LiAg7 (space group Fm-3m); PBE+rVV10L; formation energy -0.06 eV per atom
ScCu2InO4 (space group C2/m); MACE-MPA-0 (machine-learned potential); formation energy -1.87 eV per atom
Y2MgC2 (space group P-6m2); rev-vdW-DF2 (remark: doubtful: it includes the strain energy of another functional's geometry); formation energy 0.11 eV per atom
rock-salt LaN (space group Fm-3m); MACE-MPA-0 (machine-learned potential); formation energy -1.38 eV per atom; vs measured: formation enthalpy -299.4 kJ/mol (298 K)
MoTiHfN3 (space group P3m1); PET-OMAD-S (machine-learned potential); formation energy -1.37 eV per atom
ordered Ta0.25Nb0.75Se2 (space group P2/m); SevenNet-l3i5 (machine-learned potential); formation energy -0.63 eV per atom
TiCaSc2O6 (space group R3); GGA-PBE; formation energy -3.30 eV per atom
Cd2HgZn3Te6 (space group P3m1), P3m1 order with 10% unlike pairs; GGA-PBE (remark: doubtful: it includes the strain energy of another functional's geometry); formation energy -0.36 eV per atom
HfMoCN (space group R3m); SevenNet-l3i5 (machine-learned potential); formation energy -0.76 eV per atom
Mg2Y Laves phase; GGA-PBEsol; formation energy -0.08 eV per atom; vs measured: formation enthalpy -36.01 kJ/mol (calorimetry)
NbCrAlC (space group P63mc); GGA-PBEsol; formation energy -0.35 eV per atom
ZnPbPAs (space group P3m1); rSCAN (remark: doubtful: it includes the strain energy of another functional's geometry); formation energy -0.05 eV per atom